Simulation summary

crystal & symmetry & method & result & observed \\
\hline
MgCo2Mn4O12 & C2 & r2SCAN+U+rVV10 & electron mass (along b) 1.9 m_e; electron mass (at 14° from a) 1.9 m_e; electron mass (at 14° from the normal to the ab plane) 2.7 m_e & - \\
CuIn2Se4 & C2/m & r2SCAN+rVV10 & interband ε2 (3 eV) 8.9; interband ε2 (5 eV) 8.4 & - \\
CaYCu10 & Pmmm & r²SCAN & plasma frequency 5.51 eV; rms Fermi velocity 5.95 ×10⁵ m/s; resistivity times mean free path 10.9 ×10⁻¹⁶ Ω m²; lowest plasma frequency 4.08 eV; highest plasma frequency 7.16 eV; resistivity times mean free path along best axis 7.00 ×10⁻¹⁶ Ω m² & - \\
Co2P2O7 & P-1 & r2SCAN+U & elastic constant (C45) -6.4 GPa; elastic constant (C46) -6.3 GPa; elastic constant (C56) -13.7 GPa & - \\
Cs4BaP6O18 & P31c & r²SCAN & mean Bader basin volume (Cs) 37.1 Å³; mean Bader basin volume (Ba) 24.6 Å³; mean Bader basin volume (P) 3.0 Å³; mean Bader basin volume (O) 17.7 Å³ & - \\
Sc2Co3Cu & R-3m & r²SCAN & nearest neighbours (Co–Co) 2.41 Å; nearest neighbours (Co–Cu) 2.51 Å; nearest neighbours (Sc–Co) 2.83 Å & - \\
Fe2(SO4)3 & P21/c & r2SCAN+U & volume 12 Å³/atom & volume = 11.60 Å³/atom (diffraction) \\
TiVP2 & P-3m1 & r²SCAN & volume 15 Å³/atom & - \\
Mn2PtGa & P4/mmm & r²SCAN & mean Bader basin volume (Mn) 11.5 Å³; mean Bader basin volume (Pt) 21.3 Å³; mean Bader basin volume (Ga) 14.0 Å³ & - \\
C8H12Cl2O4 & P2_1/c & r2SCAN+rVV10 & electron mass (along b) 4.8 m_e; electron mass (at 3° from c) 12 m_e; electron mass (at 3° from the normal to the bc plane) 22 m_e & - \\
NiSbO4 & I4_1md & r2SCAN+U & interband ε2 (3 eV) 2.5; interband ε2 (5 eV) 2.4 & - \\
Ta3S8Br6 & P-1 & r2SCAN+rVV10 & volume 26 Å³/atom & - \\